Simulation summary

| Compound | Space group | System | Method | Remark | Largest spin moment on one atom [μB] | expt. |
|---|---|---|---|---|---|---|
| Ni3TeO6 | R3 | - | PBEsol | not the ground state | 1.558 | ordered moment 1.93 μB (for Ni, 1.5 K, neutron powder diffraction) |
| Pd2GdP2(100) | I4/mmm | slab thickness = 8.2 Å | r2SCAN | - | 7.119 | - |
| beta-CrCsCl3(100) | - | slab thickness = 6.2 Å | r2SCAN | not the ground state | 3.750 | - |
| CdCl2-type CoCl2 | - | 2D slab, 1 ML | MS2 | - | 2.546 | - |
| Mg3NiO4 | Pm-3m | - | HSE06 | not the ground state; doubtful | 1.745 | - |
| CrCsS2 | R-3m | - | PBEsol | - | 2.731 | - |
| InGaAlN3 | Cm | Cd substituting for In (site 2 of 2), 1 in 6 | PBE | - | 0.159 | - |
| Cu2Na2TeO6 | C2/m | - | r²SCAN+rVV10 | - | 0.650 | - |
| Gd2O3 | Ia-3 | - | r2SCAN | - | 6.867 | - |
| Ga2MgGeN4 | I-4 | neutral Mg-on-Ge antisite defect (MgGe), 32-atom supercell | r2SCAN | - | 0.286 | - |
| C15 Co2Nb | Fd-3m | - | PBEsol | doubtful | 0.280 | - |
| Na3Cl2I | P-3m1 | Se dopant on an I site (SeI), +2.4% biaxial strain in the (0001) plane (indexed on the ordered cell), 1 in 4 | PBE | - | 0.448 | - |
| spinel CdCr2S4 | Fd-3m | - | HSE06 | - | 3.107 | ordered moment 3 μB (normal cubic spinel, single crystal, for Cr, 2 K, SQUID magnetometry) |
| Co2Fe3(0001) | R-3m | slab thickness = 4.1 Å | PBE | - | 2.701 | - |
| Ge2WCrTe6 | R3 | - | PBE+D3(BJ) | - | 2.828 | - |
| anhydrite (CaSO4) | - | Y dopant on a Ca site (YCa), doped with 25% yttrium | PBEsol | doubtful | 0.562 | - |
| EuIn2Bi2 | P-3m1 | (10-10) surface, 13.9 Å film | PBEsol | - | 6.852 | - |
| γ-Ta2Ba4O9 | P63/m | Mo dopant on a Ta site (MoTa), 1 in every 4 substituted | PBEsol | doubtful | 0.360 | - |
| ZnMn3F8 | P2/m | - | PBEsol | - | 4.499 | - |
| CrGaO3 | R3c | - | PBEsol | - | 2.388 | - |
| CoMgO2(100) | Pmn21 | slab thickness = 6.6 Å | r2SCAN | not the ground state | 2.412 | - |
| M'-TaYO4 | - | neutral H in an interstitial position (H(i)), 24-atom supercell | PBE | doubtful | 0.423 | - |
| Cu2SeSO8 | Amm2 | - | LDA | - | 0.424 | - |
| NaH | I4/mmm | Ba dopant on a Na site (BaNa), (001)-oriented, in-plane biaxial strain of +1%, 1 of 16 sites doped | r2SCAN | - | 0.070 | - |
| spinel Mg2GeO4 | - | neutral Ge vacancy (VGe), 28-atom supercell | BLYP+D3 | doubtful: the cell, or its vacuum, may be too small for this result | 0.829 | - |
| NiBr2 | R-3m | 2D slab, 1 ML | rVV10 | - | 1.411 | - |
| Ca2Rb2AsSb | P4mm | neutral Ca vacancy (VCa), 24-atom simulation cell, +1.5% equibiaxial strain parallel to (001) | PBEsol | - | 0.165 | - |
| R-phase FeBiO3 | - | - | PBEsol | - | 3.633 | ordered moment 3.7 μB (perovskite, for Fe, neutron diffraction) |
| ZnMg3O4 | Pm-3m | neutral H in an interstitial position (H(i)), 32-atom supercell | mBJ | - | 0.264 | - |
| rutile-type CrO2(001) | - | slab thickness = 5.8 Å | PBEsol | doubtful | 2.007 | - |
| GeC3 | P-4m2 | neutral C vacancy (VC) (next to 2 C), 32-atom supercell | r2SCAN | - | 0.338 | - |
| Zr2HfSe6 | P-3m1 | neutral Hf vacancy (VHf), 36-atom supercell | LDA | - | 0.001 | - |